Simulation summary

formula & space group & system & method & computed bandgap [eV] & lab value \\
\hline
SrCa4CdTe6 & C2/m, no. 12 & - & HISS+SOC & 2.21 & - \\
HgGaBr & P3m1, no. 156 & - & HSE06 & 0.69 & - \\
TiWVC3 & P3m1, no. 156 & -0.5% biaxial strain in the (10-10) plane & OFR2 & 0.00 & - \\
ScRhPd2 & P4/mmm, no. 123 & - & HSE06 & 0.00 & - \\
Zn2ScPd2 & C2/m, no. 12 & - & HSE12 & 0.00 & - \\
Pb7Ge9 & P3m1, no. 156 & - & HSE06 & 0.00 & - \\
RbTlCu2I4 & I222, no. 23 & - & HSE06 & 3.83 & - \\
V2Cr3 & I4/mmm & +1% biaxial strain in the (110) plane, other dimensions held & HSE06 & 0.00 & - \\
Ba2AlTaO6 & P4/mmm, no. 123 & - & HISS & 3.14 & - \\
MgScHf & P3m1, no. 156 & - & HSE06 & 0.00 & - \\
ordered In0.6Ga0.2Al0.2N & R3m, no. 160 & - & GW (G0W0 from r2SCAN) & 0.82 & - \\
SiP & P6_3mc, no. 186 & - & HSE06+D3(BJ) & 0.00 & SiP (Cmc21): band gap 1.71 eV \\
Sr2NH & P-3m1 & on the lattice of Ba2NH & rVV10 & 1.42 & - \\
ScSbO3 & R3m, no. 160 & on the lattice of InSbO3 & PBE0 & 5.45 & - \\
ordered ZnS0.4Se0.2Te0.4 & Cm, no. 8 & +1% biaxial strain in the (001) plane & DD-r2SCANH+SOC & 2.23 & - \\
SrAl4O7 & C2/c & -1% uniaxial strain along [010] & r2SCAN+D4 & 4.54 & SrAl4O7 (C2/c): optical gap 5.11 eV (powder, doped with 15% Dy3+, combustion synthesis, UV absorption) \\